AM05 predicts that MgHg2S3 (P3m1) has a volume of 24.8 Å³/atom.
PBEsol gives KNaZnTe$_{2}$ (I-4m2) (remark: doubtful) a static permittivity of 19.9.
HSE06 gives chalcopyrite CuAlS$_{2}$ (-1.5% equibiaxial strain in (110)) a lattice constant a of 5.334 Å, a lattice constant c of 10.32 Å, a density of 3.501 g/cm³, a mean distance to the nearest neighbour of 2.264 Å, a shortest distance from Al to its first shell of neighbours of 2.247 Å and a longest distance from Al to its first shell of neighbours of 2.256 Å. Experiment gives unstrained CuAlS2 (I-42d) a = 5.323 Å. Experiment gives unstrained CuAlS2 (chalcopyrite, I-42d) a density of 3.47 g/cm³.
MACE-MPA-0+D3(BJ) (machine-learned potential) gives α-Zr$_{2}$N$_{2}$S (uniaxial strain ∥ [0001]: -2.4%) an energy relative to the unstrained cell of 6.286 meV/atom and a uniaxial stress, positive in tension of -5.692 GPa.
r2SCAN+D3(BJ) predicts that SrO$_{2}$ (Cmcm) (+2.25% axial strain along [001] at fixed cross-section) (remark: without LO-TO splitting) has a top optical phonon of 888 cm-1. Experimentally, unstrained SrO2 (I4/mmm) has a highest zone-centre phonon of 865 cm⁻¹ (powder, Raman).
PBEsol gives ordered Cu$_{2}$Sn$_{0.5}$Si$_{0.5}$S$_{3}$ (Cm) (-1.2% equibiaxial strain in (001)) (remark: without LO-TO splitting) a top optical phonon of 522 cm-1.
LDA predicts that ScInN2 (P3m1) has a volume of 14.3 Å³/atom.
PBEsol gives ordered Fe$_{3}$Al$_{0.5}$Ga$_{0.5}$Si$_{2}$ (I4/mmm) a density of states within about 0.4 eV of the Fermi level of 0.634 states/eV per atom.
r²SCAN predicts that MgLaPtGe$_{2}$ (I-4m2) has an elastic constant C33 of 169.2 GPa, an elastic constant C44 of 66.31 GPa, a Poisson's ratio (Hill average) of 0.259, a longitudinal speed of sound in a polycrystal of 4.592 km/s, a transverse speed of sound in a polycrystal of 2.618 km/s and an elastic Debye temperature of 318.8 K.
BEEF-vdW gives stannite Cu2CdGeSe4 (I-42m) a volume of 24.6 Å³/atom.
HSE06 predicts that K2PtSeS (C2/c) has a calculated band gap of 2.15 eV.
r²SCAN predicts that ordered Mg$_{0.25}$Cd$_{0.5}$Hg$_{0.25}$Te (P3m1) has a density of 5.696 g/cm³, a mean distance to the nearest neighbour of 2.827 Å, a lattice constant a of 4.623 Å, a lattice constant c of 15.12 Å and a mean distance from the Te site to its 4 nearest neighbours of 2.833 Å.
HSE06 predicts that CuAlO$_{2}$ (I-42d) has a highest zone-centre vibration of the computed cell of 799.7 cm⁻¹.
PBEsol+DMFT predicts that MgRu2Ge2 (I4/mmm) has a calculated band gap of 0.00 eV.
PET-MAD-S 1.6 (machine-learned potential) predicts that In2PSb (P3m1) has a lowest optical phonon at the zone centre (negative if imaginary) of 25.23 cm⁻¹.
SevenNet-0+D3(BJ) (machine-learned potential) gives CsO$_{4}$I (I4$_{1}$/amd) an energy of formation of -0.88 eV/atom.